DFT results

GaAl12 in R-3m
functional: DFT (r2SCAN)
incompressibility: 90 GPa

YPt5Si in P4/mmm
functional: DFT (r2SCAN)
calculated density: 15.74 g/cc
formation energy with respect to competing phases: -24 meV per atom
crystal binding energy relative to isolated atoms: 6.29 eV atom⁻¹
total DOS at the Fermi energy: 0.22 per eV per atom

MnTiN2 in P-3m1
functional: DFT (r2SCAN)
incompressibility: 221 GPa

Ti2Si3S in Cmcm
functional: DFT (r2SCAN)
calculated density: 4.02 g/cc
formation energy with respect to competing phases: 32 meV per atom
crystal binding energy relative to isolated atoms: 5.17 eV atom⁻¹
total DOS at the Fermi energy: 0.20 per eV per atom

wurtzite magnesium sulphide
functional: DFT (r2SCAN)
incompressibility: 60 GPa
experimental value: MgS (Fm-3m): bulk modulus = 78.9 GPa (powder, high-pressure equation of state)

Mg27Cd8SnTe36 in P-4m2
functional: HSEsol
net magnetic moment μ: 0.0 μB/atom

Bi15MoAs8S12 in P3m1
functional: r2SCAN+rVV10
remark: the magnetic order is undecided
site magnetic moment (max.): 1.83 μ_B
magnetization: 0.04 T
magnetic energy difference ΔE = E_other − E_FM (lowest-energy other order): 0.0 meV per magnetic atom

V5B12 in R-3m
functional: DFT (r2SCAN)
calculated density: 4.67 g/cc
formation energy with respect to competing phases: -4 meV per atom
crystal binding energy relative to isolated atoms: 6.43 eV atom⁻¹
total DOS at the Fermi energy: 0.17 per eV per atom